First-principles data

Calculations on Au in Fm3̄m, No. 225 with WC yield a density of states within about 0.2 eV of the Fermi level of 0.274 states/eV per atom and a mean Fermi velocity of 13.87 10⁵ m/s.

Calculations on BN in F-43m (at 8 GPa) with DFT (LDA) yield a computed smallest direct gap of 8.818 eV. In the lab, BN (hexagonal (layered), P63/mmc) shows a smallest direct gap of 6.42 eV (film, 300 K, photocurrent excitation spectroscopy).

Calculations on half-Heusler CoSbTi (ε_biax = +1.2% in the (001) plane) with rVV10 yield an energy relative to the unstrained cell of 3.789 meV/atom and a mean in-plane stress, positive in tension of 3.214 GPa.

With DFT-PBE, we obtain for C₂NbTi in P4/mmm, No. 123 ((1,1) superlattice) a density of states within about 0.4 eV of the Fermi level of 0.321 states/eV per atom, a Drude plasma energy (mean over directions) of 5.826 eV, a Drude plasma energy (in the basal plane) of 5.783 eV, a Drude plasma energy (along c) of 5.911 eV, a resistivity times mean free path, ρλ (mean over directions) of 9.795 10⁻¹⁶ Ω m² and a resistivity times mean free path, ρλ (in the basal plane) of 9.863 10⁻¹⁶ Ω m².

With DFT-PBEsol, we obtain for CuAu-I Ga₀.₅Al₀.₅As a hole mass (harmonic mean over directions) of 0.150 m_e, a shear modulus (Hill average) of 41.23 GPa, a Young's modulus (Hill average) of 103.6 GPa, a Poisson's ratio (Hill average) of 0.256 and a Vickers hardness (empirical estimate) of 6.226 GPa.

Calculations on antifluorite Mg₂Si with DFT-PBEsol (remark: doubtful: the gap is so narrow that the bands may be crossed or inverted) yield a computed smallest direct gap of 1.885 eV. When it is measured, the smallest direct gap is 2.17 eV (roughly, at 77 K, by reflectivity).

Calculations on AgBr₂Na in P4/mmm, No. 123 with r²SCAN+D3(BJ) yield an electron effective mass of 0.25 m_e.

Calculations on 3R-AlCuO₂ (16 GPa) with vdW-DF yield a volume of 9.7 Å³/atom. In the lab, AlCuO2 (R-3m) at ambient pressure shows a volume of 10.04 Å³/atom (diffraction).